Within Vashishta (force field), 4H-silicon carbide in P63mc (-1% biaxial strain in the (10-10) plane) is found to have a mean atomic volume of 10 Å^3/atom. Measurements on unstrained SiC (R3m) find a volume of 10.35 Å³/atom (diffraction).
YHO2 in Pnma was studied in MACE-MPA-0 (machine-learned potential), where its mean atomic volume equals 12 Å^3/atom.
Within PET-OMAD-S (machine-learned potential), MoP in P63/mmc (started as NiAs type) is found to have a mean atomic volume of 14 Å^3/atom. Experiment gives MoP (P-6m2) a volume of 14.35 Å³/atom (diffraction).
Within DFT (PBE), Pt (platinum) is found to have a mean atomic volume of 16 Å^3/atom. As measured, it has a volume of 15.09 Å³/atom (diffraction).
MgSc2S4 in Fd-3m (started as Fd-3m) was studied in r2SCAN meta-GGA, where its mean atomic volume equals 22 Å^3/atom. When it is measured, the volume is 21.43 Å³/atom (diffraction).
CaCu5 in P6/mmm was studied in DFT (PBEsol), where its mean atomic volume equals 14 Å^3/atom.
Within PBE+D3(BJ), MoReS2Te2 in P3m1 (+1.6% uniaxial strain along [0001]) is found to have a mean atomic volume of 20 Å^3/atom.
WMoS4 in P-3m1 was studied in optB86b-vdW, where its mean atomic volume equals 18 Å^3/atom.
Within DFT-LDA, WSbCl in P-6m2 is found to have a mean atomic volume of 20 Å^3/atom.
Within Stillinger-Weber (force field), Zn7HgSe6Te2 in Amm2 is found to have a mean atomic volume of 25 Å^3/atom.
Ga3AlIn2N6 in P31m (+1.5% uniaxial strain along [1-100]) was studied in GFN1-xTB (tight binding), where its mean atomic volume equals 14 Å^3/atom.
Within PET-MAD-S 1.6 (machine-learned potential), rock-salt zirconium nitride (+3% uniaxial strain along [001]) is found to have a mean atomic volume of 12 Å^3/atom. As measured, unstrained ZrN (Fm-3m) has a volume of 11.99 Å³/atom (diffraction).
Within PET-OMat-S (machine-learned potential), PtIrAl in P3m1 is found to have a mean atomic volume of 15 Å^3/atom.
SiO2 (silica) in Ima2 was studied in DFT (PBEsol), where its mean atomic volume equals 18 Å^3/atom. In experiments on SiO2 (P3221), the volume is 12.57 Å³/atom (diffraction).
TiSi5C6 in P3m1 (+0.5% uniaxial strain along [11-20]) was studied in PET-OMat-S (machine-learned potential), where its mean atomic volume equals 11 Å^3/atom.
Within DFT (PBEsol), TiRu3Al6 in Amm2 (at 5 GPa) is found to have a mean atomic volume of 14 Å^3/atom.
GaAl6N7 in R3m (+1.5% biaxial strain in the (0001) plane) was studied in DFT (PBEsol), where its mean atomic volume equals 11 Å^3/atom.
Within DFT (PBE), Li2MnV3O8 in R3m is found to have a mean atomic volume of 10 Å^3/atom.
Within MACE-MPA-0 (machine-learned potential), CV2 in P-3m1 (+2.25% biaxial strain in the (0001) plane) is found to have a mean atomic volume of 11 Å^3/atom. As measured, unstrained CV2 (Pbcn) has a volume of 10.99 Å³/atom (diffraction).
Within DFT (PBEsol), YLuO3 in P21/m is found to have a mean atomic volume of 13 Å^3/atom.
Within r2SCAN+rVV10, CdZrO2Br2 in P4mm is found to have a mean atomic volume of 19 Å^3/atom.
Within DFT-LDA, PbZnTe2 in R-3m (at 4 GPa) is found to have a mean atomic volume of 26 Å^3/atom.
Within SevenNet-0 (machine-learned potential), CdGeAs2 (cadmium germanium arsenide) in Amm2 is found to have a mean atomic volume of 27 Å^3/atom.
Within CHGNet 0.3.0 (machine-learned potential), TiPd in Pmma (at 9 GPa) is found to have a mean atomic volume of 15 Å^3/atom. As measured, TiPd (Pm-3m) at ambient pressure has a volume of 16.08 Å³/atom (diffraction).
VSnS4 in Cmmm (at 1.5 GPa) was studied in AM05, where its mean atomic volume equals 20 Å^3/atom.
ZnTlGaO4 in R3m was studied in DFT (PBEsol), where its mean atomic volume equals 12 Å^3/atom.
BaCdSe2 in R-3m (at 6 GPa) was studied in MACE-MPA-0 (machine-learned potential), where its mean atomic volume equals 27 Å^3/atom.
Within DFT (PBEsol), GeSi2 in Imm2 is found to have a mean atomic volume of 21 Å^3/atom.
HfTi3O8 in I-42m was studied in DFT (PBE), where its mean atomic volume equals 10 Å^3/atom.
Within DFT (PBEsol), ceria (CeO2) (+1% biaxial strain in the (001) plane) is found to have a mean atomic volume of 13 Å^3/atom. When unstrained CeO2 (Fm-3m) is measured, the volume is 13.19 Å³/atom (295 K, diffraction).
trigonal selenium (+1.5% uniaxial strain along [11-20]) was studied in PBE+D3(BJ), where its mean atomic volume equals 25 Å^3/atom. In experiments on unstrained Se (P3121), the volume is 27.26 Å³/atom (diffraction).
Within DFT (PBEsol), InGa4As5 in R3m (at 8 GPa) is found to have a mean atomic volume of 22 Å^3/atom.